Crystal; Symmetry; Functional; Remark; Total magnetic moment per atom [μB per atom]; experiment
TiMn2; P63/mmc, No. 194; r²SCAN0; in its own antiferromagnetic order; 0.0; -
Fe2B2O5; P-1, No. 2; BLYP; in its own antiferromagnetic order; 0.0; -
LuCo3B2; P6/mmm, No. 191; B3LYP; -; 0.0; -
ε-FeSi; P213, No. 198; r²SCAN+rVV10; in its own antiferromagnetic order; 0.0; FeSi (phase not stated): saturation moment per atom 0.1 μB (5 K, disordered alloy, per Fe atom, magnetisation measurements)
CePt2; Fd-3m, No. 227; BLYP; -; 0.3; -
Heusler Co2FeSi; -; AM05; -; 1.3; saturation moment per atom 1.5 μB (L2_1 Heusler)
TmPt3; Pm-3m, No. 221; PBE+D3; 4f moments left out; 0.0; -
lawrencite (FeCl2); R-3m; r2SCAN; in its own antiferromagnetic order; 0.0; saturation moment per atom 1.467 μB (single crystal, in a saturating field, 4.2 K, saturation magnetisation above the metamagnetic transition)
B2 RuGa; -; PBE+D3; -; 0.0; -
Pt2B; P63/mmc, No. 194; HSE06; -; 0.0; -
BaTm2CuO5; Pnma, No. 62; PBE+D3; "in its own antiferromagnetic order; 4f moments left out"; 0.0; -
GdRh2; Fd-3m; PBE+D3; -; 2.3; net moment 2.33 μB/atom (roughly, by magnetic measurements)
corundum-type V2O3; -; RPBE; in its own antiferromagnetic order; 0.0; -
B2 CoAl; Pm-3m, No. 221; RPBE; -; 0.0; -
K2NiF4-type Sr2RuO4; -; PBE; -; 0.0; -
CeNi2Al3; P6/mmm, No. 191; r²SCANh; -; 0.2; -
MnB4; P21/c, No. 14; LAK; in its own antiferromagnetic order; 0.0; -
Co3Sn2S2; R-3m; optB88-vdW; -; 0.1; net moment 0.129 μB/atom (roughly, at 2 K, by SQUID magnetometry, on a single crystal)
Sr2(VO)3(SeO3)5; Pnma, No. 62; r²SCANh; in its own antiferromagnetic order; 0.0; -
B2 HfRh; -; revTPSS; -; 0.0; -
Eu; Im-3m; r²SCANh; in its own antiferromagnetic order; 0.0; -
Bi2MnTe4; R-3m, No. 166; RPBE; "it relaxed far from the starting structure; in its own antiferromagnetic order"; 0.0; -
W10O29; P2/m; PBE+D3; D3 may have made this false; 0.0; -
Magnéli phase V5O9; -; revTPSS; -; 0.5; -
CdI2-type VCl2; P-3m1; revTPSS; "it relaxed far from the starting structure; in its own antiferromagnetic order"; 0.0; -
CrB; Cmcm, No. 63; r²SCAN+D3; in its own antiferromagnetic order; 0.0; -
beta1-Ni3Si; -; revTPSS; -; 0.0; -
FeB-type MnB; Pnma; PBE; -; 0.9; saturation moment per atom 0.96 μB
orthoferrite TmFeO3; -; PBE; "in its own antiferromagnetic order; 4f moments left out"; 0.0; -
C15 LaRu2; Fd-3m; SCAN; -; 0.1; -
MnBr2; P-3m1; r²SCAN+U+rVV10; in its own antiferromagnetic order; 0.0; -
Ru2VSi; Fm-3m, No. 225; MS2; in its own antiferromagnetic order; 0.0; -